Simulation summary

Formula, Symmetry, System, observed, Theory, Calculated bandgap energy [eV]
fergusonite LuNbO4, "C2/c, #15", -, -, HSE06, 5.2
AgSbO3, "R-3c, #167", -, AgSbO3 (phase not stated): band gap 2.4 eV, HSE06, 1.1
ordered Sn0.75Ge0.25O2, "Immm, #71", -, -, HSE06, 2.8
RbCuHfS3, "Cmcm, #63", -, "band gap 1.7 eV (powder, diffuse reflectance)", an optimally tuned hybrid with spin-orbit coupling, 2.1
BaSiP2, I-42d, -, -, HSE06, 1.4
Fe2RuAl2Si3, P-1, -, -, HSE06, 0.1
CoHf2Te2, "C2/m, #12", -, -, r2SCAN+rVV10, 0.0
Al4As2S3, "Cmc21, #36", -, -, HSE06, 3.6
KSr7V4O16TeBr, "P1, #1", -, -, r2SCAN, 2.1
Ba7CuAl17Se32, "P1, #1", -, -, r2SCAN, 2.2
CsLa2SbTe2, P-3m1, -, -, HSE06, 1.1
V10S21, P-1, -, -, r2SCAN+rVV10, 0.0
AgIrS2, "R-3m, #166", -, -, HSE06, 1.9
Li6Ca3MgP2N8, Pm, -, -, DD-RSH-CAM, 4.1
Pb2BiTe4, C2/m, -, -, r2SCAN+rVV10, 0.0
KNa2Mg2F7, I4/mmm, -, -, HSE06, 8.6
Pb5Hf4ZrO15, R-3, -, -, r2SCAN, 3.4
LaLuO3, R3c, -, "LaLuO3 (perovskite, Pnma): optical gap 5.6 eV", HSE06, 5.8
BaCaNF, "Pmmn, #59", -, -, HSE06, 2.3
ordered AgIn0.5Ga0.5TeSe, "C2, #5", -, -, HSE06, 1.1
Si30BC28N, P3, -, -, HSE06, 2.8
rocksaline MgWN2, -, -, -, DD-RSH-CAM with spin-orbit coupling, 1.7
VO2F, "P21/c, #14", NSP calculation, -, r2SCAN+U+rVV10, 2.1
AgBiCu23As7S32, "P-42m, #111", -, -, r2SCANh, 0.3